First-principles data

orthorhombic Nb1 Sn2 (space group Fddd, orthorhombic) | PET-OMat-S (machine-learned potential) | volume: 22.8 Å³ per atom; vs expt.: volume = 22.12 Å³/atom (diffraction)
tetragonal Ag1 Al2 Ni1 Ru1 (space group I4mm, tetragonal) | PBEsol | volume: 13.4 Å³ per atom